Computed values

Task: estimate the evGW0@r2SCAN result for Li3ReO4 (I-42m).
Answer: calculated E_g 3.02 eV

Task: estimate the r2SCAN meta-GGA result for NiSi2 (Fm-3m) (+0.75% biaxial strain in the (110) plane).
Answer: DOS within ~0.2 eV of E_F 0.274 states/eV per atom, mean magnitude of the group velocity on the Fermi surface 6.616 10⁵ m/s, strain energy per atom 1.390 meV/atom and average in-plane normal stress (+ tensile, − compressive) 2.170 GPa

Task: estimate the r2SCAN meta-GGA result for SnCdS2 (C2) (remark: doubtful: it relaxed to a cell whose proportions differ from the given one's by over 8%).
Answer: calculated minimum direct band gap 1.657 eV

Q: What does DFT (PBEsol) give for AlAsO4 (Fd-3m)?
A: The incompressibility is 206 GPa.
Measurements on AlAsO4 (low-quartz type, P3121) find a bulk modulus of 36 GPa (single crystal, single-crystal X-ray diffraction in diamond-anvil cell).

Task: estimate the DFT (PBEsol) result for CsRbLi2I4 (Imm2) (+1% biaxial strain parallel to (100)).
Answer: strain energy per atom 0.563 meV/atom and average in-plane normal stress (+ tensile, − compressive) 0.225 GPa

Q: What does DFT (PBEsol) give for La3Zn2Ga (P4/mmm) (-0.75% biaxial strain parallel to (100))?
A: The lowest Γ-point phonon frequency excluding acoustic modes (imaginary reported as negative) is 61.91 cm-1.

Q: What does PET-OMat-S+D3(BJ) (machine-learned potential) give for wurtzite boron monophosphide (under uniaxial strain of +3% in the [11-20] direction)?
A: The mean κ_lat (T = 300 K) is 358.1 W m⁻¹ K⁻¹, the basal-plane (⊥ c) lattice thermal conductivity at T = 300 K is 371.9 W m⁻¹ K⁻¹, the lattice contribution to the c-axis thermal conductivity at 300 K is 330.7 W m⁻¹ K⁻¹ and the average κ_L at 300 K (isotopically pure) is 389.2 W m⁻¹ K⁻¹.
In the lab, unstrained BP (F-43m) shows a thermal conductivity of 490 W/(m K) (295 K, time-domain thermoreflectance) and a thermal conductivity of 490 W/(m K). In the lab, unstrained BP (zincblende, F-43m) shows a thermal conductivity of 4.6 W/(cm K).

Q: What does PBEsol+U give for Ba2AuO2I (R-3m)?
A: The V/N is 27.5 Å³ per atom.

Task: estimate the DFT (PBEsol) result for BaCa2I4Br2 (C2).
Answer: V/N 40.9 Å³ per atom

Task: estimate the G0W0+BSE result for TeSeO6 (R-3) (+2.4% uniaxial strain along [0001], other dimensions held).
Answer: BSE refractive index at 589 nm 2.413

Task: estimate the HSE06 hybrid DFT result for Pb3Zn2HgTe6 (C2/m) (in the Pb3Sn2HgTe6 lattice).
Answer: calculated E_g 0.00 eV

Q: What does DFT (PBEsol) give for MgO2 (Pa-3) (-2% biaxial strain in the (001) plane)?
A: The strain energy per atom is 7.692 meV/atom and the average in-plane normal stress (+ tensile, − compressive) is -6.327 GPa.

Q: What does GFN1-xTB (tight binding) give for GeSi11 (Pmm2) (remark: without LO-TO splitting)?
A: The highest phonon wavenumber at q = 0 (without LO–TO splitting) is 441 cm-1.

Q: What does mBEEF give for Cs2PdS2 (Immm)?
A: The average electron effective mass is 1.48 m0.

Q: What does LAK give for HgCu (P-6m2) (remark: doubtful)?
A: The mean magnitude of the group velocity on the Fermi surface is 11.81 10⁵ m/s.

Q: What does HSE06 hybrid DFT give for Sr2Ir3Au (R-3m)?
A: The calculated E_g is 0.00 eV.

Task: estimate the r2SCAN+SOC result for Co2FeSi (Fm-3m) (under uniaxial strain of -3.6% in the [001] direction).
Answer: calculated E_g 0.00 eV

Q: What does DFT-LDA give for FeIr7 (Fm-3m) (remark: not the ground state; doubtful)?
A: The DOS within ~0.2 eV of E_F is 1.081 states/eV per atom.

Task: estimate the HSEsol result for MgNb2Ni3 (P4/mmm) (-1.6% biaxial strain parallel to (001)).
Answer: DOS within ~0.2 eV of E_F 0.398 states/eV per atom, strain energy per atom 6.538 meV/atom and average in-plane normal stress (+ tensile, − compressive) -5.209 GPa

Task: estimate the DFT (PBEsol) result for RbBa2TlI6 (R3).
Answer: lowest Γ-point phonon frequency excluding acoustic modes (imaginary reported as negative) 20.85 cm-1, relative permittivity ε_r (electronic contribution, averaged over directions) 3.522, n_∞ (orientational average) 1.877 and linear birefringence (e-ray index minus o-ray index) -0.024

Q: What does r2SCAN meta-GGA give for Sc3AlGeO8 (Cm)?
A: The crystallographic density D_x is 4.103 g cm⁻³, the ⟨d_NN⟩ is 1.929 angstrom, the cell parameter along the b axis is 3.019 angstrom, the lattice parameter c is 9.888 angstrom, the angle β between the conventional lattice vectors a and c is 123.3 deg and the Al–neighbour distance averaged over the 4 closest atoms is 1.926 angstrom.

Q: What does AM05 give for HfTi2C3 (P-3m1) (15 GPa)?
A: The calculated E_g is 0.00 eV.

Q: What does r2SCAN meta-GGA give for RbCl2 (I4/mmm) (remark: without LO-TO splitting)?
A: The highest phonon wavenumber at q = 0 (without LO–TO splitting) is 356 cm-1.

Q: What does DD-PBE0 give for Cd3Zn4Se7 (R3)?
A: The calculated minimum direct band gap is 1.877 eV.